First-principles data

TaNiGe (space group No. 62) | r2SCAN | modulus of rigidity: 82.9 GPa | modulus of elasticity: 221 GPa
CePdSn (space group No. 62) | r2SCAN | modulus of rigidity: 32 GPa | modulus of elasticity: 85 GPa
PdGeS (space group No. 9) | r2SCAN+rVV10 | modulus of rigidity: 45 GPa | modulus of elasticity: 115 GPa
RbAu3P6 (space group No. 10) | r2SCAN | modulus of rigidity: 16 GPa | modulus of elasticity: 40 GPa
Ca3Rh2Be2Si4 (space group Immm) | r2SCAN | modulus of rigidity: 67 GPa | modulus of elasticity: 163 GPa
BaLaAgTe3 (space group No. 63) | r2SCAN+rVV10 | modulus of rigidity: 15 GPa | modulus of elasticity: 39 GPa
HfNiSi (space group No. 62) | r2SCAN | modulus of rigidity: 115 GPa | modulus of elasticity: 285 GPa
LaRhAl4 (space group No. 51), NSP calculation | r2SCAN | modulus of rigidity: 59 GPa | modulus of elasticity: 146 GPa
Zr3Ni3Sb4 (space group No. 220) | r2SCAN+rVV10 | modulus of rigidity: 72 GPa | modulus of elasticity: 184 GPa
GdYAl4 (space group F-43m) | r2SCAN | modulus of rigidity: 69 GPa | modulus of elasticity: 162 GPa
Hf(CN2)2 (space group No. 15) | r2SCAN | modulus of rigidity: 17 GPa | modulus of elasticity: 45 GPa
KGd2Cl4F3 (space group Cmmm) | r2SCAN | modulus of rigidity: 21 GPa | modulus of elasticity: 55 GPa
K2Te3 (space group No. 62) | r2SCAN+rVV10 | modulus of rigidity: 10 GPa | modulus of elasticity: 25 GPa
PrRu2P2 (space group No. 139) | r2SCAN | modulus of rigidity: 72 GPa | modulus of elasticity: 180 GPa
NiO (space group No. 225) | r2SCAN+U | modulus of rigidity: 108 GPa | modulus of elasticity: 277 GPa [experiment: shear modulus 90.77 GPa (single crystal, 298 K), Young's modulus 231.9 GPa (single crystal, 298 K)]
FeSi-type OsSi (space group No. 198) | r2SCAN+rVV10 | modulus of rigidity: 90 GPa | modulus of elasticity: 240 GPa
PbEuZr2O6 (space group No. 44) | r2SCAN | modulus of rigidity: 74 GPa | modulus of elasticity: 192 GPa
RbMnF3 (space group No. 194) | r2SCAN+U | modulus of rigidity: 23.4 GPa | modulus of elasticity: 61.4 GPa [experiment: RbMnF3 (cubic perovskite, Pm-3m): shear modulus 34 GPa]
Ba2Pb (space group Pnma) | r2SCAN+rVV10 | modulus of rigidity: 11 GPa | modulus of elasticity: 28 GPa
TaCoB2 (space group Pnma) | PBE | modulus of rigidity: 202.6 GPa | modulus of elasticity: 495 GPa
NbW3B2 (space group No. 42) | r2SCAN | modulus of rigidity: 181.2 GPa | modulus of elasticity: 456 GPa
BeB2O4 (space group No. 82), NSP calculation | r2SCAN | modulus of rigidity: 172 GPa | modulus of elasticity: 412 GPa
Ti2NiZnC2 (space group P4mm) | r2SCAN | modulus of rigidity: 113 GPa | modulus of elasticity: 283 GPa
Hf2FeCo3Si4 (space group No. 115) | r2SCAN | modulus of rigidity: 118.4 GPa | modulus of elasticity: 298 GPa
NiIr (space group No. 141) | PBE | modulus of rigidity: 133 GPa | modulus of elasticity: 344 GPa
HfVN (space group P4/nmm) | r2SCAN | modulus of rigidity: 157.3 GPa | modulus of elasticity: 389 GPa
Ti4VOs2Cu (space group No. 123) | r2SCAN | modulus of rigidity: 78.4 GPa | modulus of elasticity: 207 GPa
LiLuPb (space group No. 189) | r2SCAN | modulus of rigidity: 39.8 GPa | modulus of elasticity: 96 GPa
TlScHfS4 (space group No. 36) | r2SCAN+rVV10 | modulus of rigidity: 34.3 GPa | modulus of elasticity: 87.7 GPa
CsRb2Au3Bi2 (space group No. 194) | r2SCAN+rVV10 | modulus of rigidity: 6 GPa | modulus of elasticity: 17 GPa
corundum-type Ti2O3 (space group R-3c), no spin | r2SCAN+U | modulus of rigidity: 104 GPa | modulus of elasticity: 269 GPa [experiment: Ti2O3 (α-Al2O3 type, R-3c): shear modulus 94.51 GPa (296 K, Hill average of single-crystal constants, ultrasonic pulse)]
ordered TlAgI0.5Cl1.5 (space group No. 42) | r2SCAN+rVV10 | modulus of rigidity: 7 GPa | modulus of elasticity: 20 GPa